Computed values

rock-salt PbSe, +4.5% uniaxial deformation along [001], cell otherwise fixed by DFT-PBEsol (remark: doubtful: the gap is so narrow that the bands may be inverted) → harmonic mean of the directional hole effective masses 0.109 m_0 [experiment: unstrained PbSe (halite, Fm-3m): hole mass = 0.34 m_e]
CdZnS2 (P-4m2), at 1 GPa by DFT (LDA) → harmonic mean of the directional hole effective masses 0.299 m_0
CsO (P63/mmc) by revPBE+D3 (remark: doubtful) → harmonic mean of the directional hole effective masses 1.921 m_0
Al3PN2 (Cmc21) by optB88-vdW (remark: doubtful) → harmonic mean of the directional hole effective masses 1.701 m_0
GaAlPSb (P3m1) by DFT-PBE (remark: doubtful: the gap is so narrow that the bands may be inverted) → harmonic mean of the directional hole effective masses 0.167 m_0
MgGeN2 (R-3m) by DFT-r2SCAN → harmonic mean of the directional hole effective masses 0.699 m_0
cubic CaF2 by WC → harmonic mean of the directional hole effective masses 1.918 m_0
ScCl3 (Pm-3m) by AM05 (remark: doubtful) → harmonic mean of the directional hole effective masses 1.633 m_0
rock-salt BaS (Fm-3m), +1% biaxial strain in the (001) plane by GLLB-SC → harmonic mean of the directional hole effective masses 0.677 m_0
KTaO3 (Pm-3m), -1.2% biaxial strain parallel to (001) by DFT-r2SCAN (remark: doubtful) → harmonic mean of the directional hole effective masses 1.448 m_0
ZnSe by DFT (LDA) → harmonic mean of the directional hole effective masses 0.200 m_0 [experiment: hole mass = 0.6 m_e (density-of-states)]
Mg6SbAs3 (Cm) by DFT-PBEsol → harmonic mean of the directional hole effective masses 0.149 m_0, shear modulus (VRH average) 21.51 GPa, Hill-averaged Young's modulus 56.85 GPa, maximum phonon frequency at Γ (simulation cell) 328.5 cm^-1, enthalpy of mixing ΔH_mix from the P-3m1 end members Mg3Sb2 and Mg3As2 15.58 meV atom⁻¹, Poisson's ratio from the Hill-averaged bulk and shear moduli 0.322
3C-SiC (F-43m), at 9 GPa by GFN1-xTB (tight binding) → harmonic mean of the directional hole effective masses 0.730 m_0 [experiment: SiC (3C, F-43m) at ambient pressure: hole mass = 0.45 m_e]
AlAs, under biaxial strain of +2% in the (111) plane, other dimensions fixed by DFT-PBE → harmonic mean of the directional hole effective masses 0.218 m_0, total energy per atom referenced to zero strain 9.447 meV atom⁻¹, mean in-plane stress (negative in compression) 3.065 GPa
zircon (ZrSiO4) by DFT-PBEsol → harmonic mean of the directional hole effective masses 2.355 m_0, shear modulus (VRH average) 101.6 GPa, Hill-averaged Young's modulus 264.3 GPa, elastic modulus C11 406.1 GPa, elastic modulus C12 68.03 GPa [experiment: shear modulus = 109 GPa (zircon, single crystal, 298 K, isotropic average, nonmetamict), Young's modulus = 206 GPa (zircon), C11 = 431.4 GPa (zircon, 293 K, resonant ultrasound spectroscopy), C12 = 69.7 GPa (zircon, single crystal, 298 K, nonmetamict)]
CaZnSbF (P4/nmm) by DFT-PBEsol (remark: doubtful: the gap is so narrow that the bands may be inverted) → harmonic mean of the directional hole effective masses 0.368 m_0
YAlN2 (P3m1) by revTPSS → harmonic mean of the directional hole effective masses 1.863 m_0
zinc-blende BN, uniaxial [110] strain of -2.4% by TPSS → harmonic mean of the directional hole effective masses 0.535 m_0, total energy per atom referenced to zero strain 10.20 meV atom⁻¹, tension-positive uniaxial stress -22.92 GPa
zinc-blende AlP, -0.5% biaxial strain parallel to (001) by revPBE+D3 → harmonic mean of the directional hole effective masses 0.347 m_0, total energy per atom referenced to zero strain 0.417 meV atom⁻¹, mean in-plane stress (negative in compression) -0.654 GPa
cubic Rb2Se by AM05 → harmonic mean of the directional hole effective masses 5.128 m_0
BeZn3S4 (P-43m) by DFT-PBE → harmonic mean of the directional hole effective masses 0.465 m_0, shear modulus (VRH average) 38.94 GPa, Hill-averaged Young's modulus 99.56 GPa, maximum phonon frequency at Γ (simulation cell) 481.4 cm^-1, enthalpy of mixing ΔH_mix from the F-43m end members ZnS and BeS 21.75 meV atom⁻¹, Poisson's ratio from the Hill-averaged bulk and shear moduli 0.278
Cs2HgO2 (I4/mmm) by DFT-PBE → harmonic mean of the directional hole effective masses 1.724 m_0
NaTlO2 (R-3m), at p = 3 GPa by MS2 → harmonic mean of the directional hole effective masses 1.074 m_0
YGaN2 (P-4m2), under biaxial strain of -3% in the (001) plane, other dimensions fixed by DFT-PBE → harmonic mean of the directional hole effective masses 1.318 m_0, total energy per atom referenced to zero strain 24.84 meV atom⁻¹, mean in-plane stress (negative in compression) -9.214 GPa
B1 CaS, uniaxial [001] strain of -2% by WC → harmonic mean of the directional hole effective masses 0.468 m_0
Y2ScInN4 (P4mm) by DFT-PBEsol → harmonic mean of the directional hole effective masses 0.365 m_0, shear modulus (VRH average) 88.95 GPa, Hill-averaged Young's modulus 228.3 GPa, elastic modulus C11 336.0 GPa, elastic modulus C12 76.55 GPa
ordered Mg0.5Zn0.5O (P-4m2) by DFT-PBEsol → harmonic mean of the directional hole effective masses 0.806 m_0, shear modulus (VRH average) 42.00 GPa, Hill-averaged Young's modulus 114.0 GPa, elastic modulus C11 213.7 GPa, elastic modulus C12 71.36 GPa
GaBNP (P3m1), +3% biaxial strain parallel to (0001) by revPBE → harmonic mean of the directional hole effective masses 0.384 m_0
BaBr2 (Pnma), same cell size and shape as BaCl2 by SCAN (remark: doubtful) → harmonic mean of the directional hole effective masses 0.880 m_0
HfSiC2 (R3m), under biaxial strain of +2.4% in the (0001) plane, other dimensions fixed by DFT-PBEsol (remark: doubtful) → harmonic mean of the directional hole effective masses 1.114 m_0
AlN, at p = 1.5 GPa by PBE+D3(BJ) → harmonic mean of the directional hole effective masses 0.670 m_0
ordered Cs0.5K0.5H (P4/mmm) by DFT (LDA) → harmonic mean of the directional hole effective masses 0.557 m_0